[DFT-PBEsol] TiCu2Al (space group Pm-3m): volume = 13.4 Å3/atom [lab value: TiCu2Al (Fm-3m): volume 13.66 Å³/atom (diffraction)]
[DFT (LDA)] tetragonal tantalum phosphide (space group I4₁md), -1.5% (100) biaxial strain: volume = 14.9 Å3/atom
[r2SCAN-L] cubic gallium(II) selenide (space group Fm3̄m): volume = 20.8 Å3/atom [lab value: GaSe (P63/mmc): volume 24.13 Å³/atom (diffraction)]
[DFT-PBEsol] Pb2PtO2F2 (space group I4/mmm): volume = 15.5 Å3/atom
[DFT-r2SCAN] monoclinic LuZnF₅ (space group C2/c): volume = 14.2 Å3/atom
[DFT-PBEsol] triclinic Sc₂W₂BC₂ (space group P1), -0.8% (001) biaxial strain: volume = 12.8 Å3/atom
[DFT-r2SCAN] triclinic Mg₂ZnCdO₄ (space group P1), ordered, space group Cm: volume = 10.4 Å3/atom
[DFT-PBEsol] orthorhombic La₂Pt (space group Pnma): volume = 27.5 Å3/atom
[DFT-r2SCAN] orthorhombic Ni₅Al₂In (space group Cmmm): volume = 12.3 Å3/atom
[DFT-PBEsol] tetragonal FePtCu₂ (space group I4̄m2): volume = 12.4 Å3/atom
[DFT-r2SCAN] orthorhombic strontium trisulfide (space group Aea2), +2.4% (001) biaxial strain: volume = 25.9 Å3/atom
[PET-OMAD-S+D3(BJ) (machine-learned potential)] C12H24N2Te2 (space group P-1): volume = 9.2 Å3/atom
[MACE-MPA-0 (machine-learned potential)] SnAsO4 (space group I-4m2): volume = 13.4 Å3/atom
[DFT-PBEsol] triclinic Cu₂HgSnSe₂Te₂ (space group P1), P1 configuration, 67% heteroatomic pairs: volume = 26.8 Å3/atom
[DFT-PBEsol] trigonal CdZn₅S₅Se (space group P3m1): volume = 20.6 Å3/atom
[SevenNet-0 (machine-learned potential)] orthorhombic TiAlO₃ (space group Pnma), -3% axial strain in the [010] direction: volume = 9.1 Å3/atom